How well do first-principles methods describe MnCoGe (P63/mmc)?

Net moment
- calculated, AM05: 0.927 μB/atom
- calculated, SOGGA: 0.955 μB/atom
- calculated, DFT (PBEsol): 0.944 μB/atom
- calculated, HSEsol: 1.487 μB/atom
- calculated, WC: 0.929 μB/atom
- calculated, PBEsol+SOC: 0.951 μB/atom
- calculated, DFT (PBE): 0.924 μB/atom
- calculated, r2SCAN meta-GGA: 1.449 μB/atom
- calculated, HSE06 hybrid DFT: 1.493 μB/atom
- calculated, optB86b-vdW: 0.951 μB/atom
- calculated, DFT-LDA: 0.88 μB/atom
- calculated, SCAN: 1.346 μB/atom
- calculated, HISS: 1.502 μB/atom
- calculated, v2-sregTM: 1.056 μB/atom
- expt.: 0.927 μB/atom
- expt.: 0.9267 μB (saturation moment per atom, hexagonal Ni2In-type, literature measurement)
- expt.: 0.9 μB (saturation moment per atom, Ni2In type)
- expt.: 0.92 μB (saturation moment per atom, Ni2In type)

Lattice constant a
- calculated, DFT (PBEsol): 4.022 Å
- expt.: 4.067 Å (neutron diffraction)
- expt.: 4.087 Å (hexagonal Ni2In-type, X-ray diffraction)

Lattice constant c
- calculated, DFT (PBEsol): 5.022 Å
- expt.: 5.316 Å (hexagonal Ni2In-type, X-ray diffraction)
- expt.: 5.284 Å (neutron diffraction)